Crystal, Space group, Case, expt., Method, Remark, Result
stannite Cu₂ZnSnSe₄, -, +1% biaxial strain in the (110) plane, "unstrained Cu2ZnSnSe4 (stannite, I-42m): a = 5.681, c = 11.34 Å (300 K), density = 5.67 g/cm³ (298 K)", r²SCAN, -, lattice constant a 5.696 Å; lattice constant c 11.53 Å; density 5.566 g/cm³; mean distance to the nearest neighbour 2.447 Å; shortest distance from Zn to its first shell of neighbours 2.477 Å; longest distance from Zn to its first shell of neighbours 2.489 Å
Ru2CuAl, Fm-3m, -, -, HISS, -, volume 13 Å³/atom
tetragonal AuIn₃Sb₂Te₂, "P4̄m2, no. 115", -, -, optB88-vdW, -, shear modulus (Hill average) 14.09 GPa; Young's modulus (Hill average) 37.73 GPa; elastic constant C11 60.56 GPa; elastic constant C12 23.13 GPa; elastic constant C13 33.16 GPa; elastic constant C33 51.49 GPa
orthorhombic LiSH, "Ama2, no. 40", -, -, PBE0, -, theoretical band gap 5.4 eV
trigonal calcium lanthanum palladium antimonide CaLaPd₂Sb₂, "P3̄m1, no. 164", on the lattice of BaLaPd2Sb2, -, GGA-PBEsol, -, density of states within about 0.2 eV of the Fermi level 0.300 states/eV per atom
orthorhombic MgPb₂SSe₂, "Cmc2₁, no. 36", -, -, GGA-PBEsol, without LO-TO splitting, top optical phonon 275 cm-1
orthorhombic GaSb₄P₂As₃, "Imm2, no. 44", -, -, GGA-PBEsol, -, lowest optical phonon at the zone centre (negative if imaginary) -32.54 cm⁻¹
orthorhombic La₂SeO₅, "Aem2, no. 39", -, -, rVV10, -, volume 17 Å³/atom
ZrTiCu, P4/mmm, -, -, r2SCAN-L, -, density of states within about 0.2 eV of the Fermi level 0.617 states/eV per atom
zinc-blende SrO, F-43m, -, SrO (Fm-3m): volume = 17.18 Å³/atom (diffraction), AFQMC, -, volume 22 Å³/atom
Mg5S4Te, R3m, -, -, HSE, -, energy of formation -1.4 eV/atom
triclinic W-Mo compound WMo₂, "P1̄, no. 2", -, -, r²SCAN, without LO-TO splitting, top optical phonon 264 cm-1
tetragonal SiPtO₄, "I4₁md, no. 109", -, -, HSE, -, lowest optical phonon at the zone centre (negative if imaginary) 144.6 cm⁻¹
cubic V-Cr compound VCr₂, "Fd3̄m, no. 227", -, -, GGA-PBEsol, without LO-TO splitting, top optical phonon 475 cm-1
Na2LiAg3C6, R32, "+2.25% uniaxial strain along [11-20], other dimensions held", -, DD-RSH-CAM, -, theoretical smallest direct gap 4.836 eV
tetragonal Mg-V-Rh compound MgV₂Rh₃, "P4/mmm, no. 123", -, -, GGA-PBEsol, -, volume 14 Å³/atom
orthorhombic Ta-Nb-W-Ag compound Ta₂NbWAg₂, "Cmmm, no. 65", -, -, r²SCAN, -, volume 18 Å³/atom
orthorhombic Nb-Cu-Au-Zn compound Nb₃CuAu₂Zn₆, "Cmmm, no. 65", -2.4% uniaxial strain along [010], -, GGA-PBEsol, doubtful, energy relative to the unstrained cell 2.293 meV/atom
CaPtAl3, I4mm, -, -, HSE, without LO-TO splitting, top optical phonon 344 cm-1
monoclinic lutetium aluminum bromide LuAlBr₆, "C2, no. 5", -, -, HSE06+D3, -, density 4.461 g/cm³; mean distance to the nearest neighbour 2.541 Å; lattice constant a 6.720 Å; lattice constant b 11.64 Å; lattice constant c 6.850 Å; β of the conventional cell 108.8 °
tetragonal Hf-Nb-Pd compound HfNbPd, "P4/nmm, no. 129", -, -, GGA-PBEsol, -, energy of formation -0.4 eV/atom
monoclinic Ba₂CaSnSeS₃, "Pm, no. 6", -, -, r²SCAN, -, highest zone-centre vibration of the computed cell 224.3 cm⁻¹
Ba2Sr2Ti2Te7Se, P1, -, -, GGA-PBEsol, -, mean electron mass 1.05 m_e
tetragonal NaZnCdGaO₄, "I4̄, no. 82", -, -, r²SCAN, -, energy of formation -1.7 eV/atom
cubic beryllium zinc sulfide BeZn₃S₄, "P4̄3m, no. 215", -, -, HSE, -, theoretical smallest direct gap 4.036 eV; hole mass (harmonic mean over directions) 0.459 m_e
orthorhombic manganese arsenide Mn₅As, "Cmmm, no. 65", on the lattice of Co5As, -, GGA-PBEsol, doubtful, mean distance to the nearest neighbour 2.405 Å; mean distance from the Mn site to its 12 nearest neighbours 2.471 Å
rhombohedral strontium bismuth oxide SrBi₂O₄, "R3̄m, no. 166", +3% uniaxial strain along [11-20], -, rVV10, -, "energy relative to the unstrained cell 2.147 meV/atom; uniaxial stress, positive in tension 1.236 GPa"
tetragonal Hf-Ti-Ag compound HfTiAg, "P4/nmm, no. 129", -, -, MS-PBEl, -, density of states within about 0.2 eV of the Fermi level 0.669 states/eV per atom
trigonal TePI, "P3m1, no. 156", -, -, DFT-LDA, -, theoretical smallest direct gap 0.877 eV
monoclinic SiSSe, "C2/m, no. 12", -, -, HSE06+D3, -, theoretical smallest direct gap 3.835 eV
HfTaTiSi6, P2, -, -, vdW-DF-cx, -, density of states within about 0.2 eV of the Fermi level 0.283 states/eV per atom
tetragonal BaZn₂GeGa, "I4mm, no. 107", -, -, SevenNet-0 (machine-learned potential), -, volume 23 Å³/atom